DFT results

PdS2 (Pa-3), with the lattice vectors of PdSe2 by PET-OMAD-S (machine-learned potential) (remark: without LO-TO splitting) → highest phonon wavenumber at q = 0 (without LO–TO splitting) 415 cm⁻¹; vs experiment: PdS2 (Pbca): highest zone-centre phonon = 482 cm⁻¹ (film, 10 nm, polarized Raman)
CsKTeCl6 (F-43m) by PBE → reciprocal of the direction-averaged inverse hole effective mass 2.383 mₑ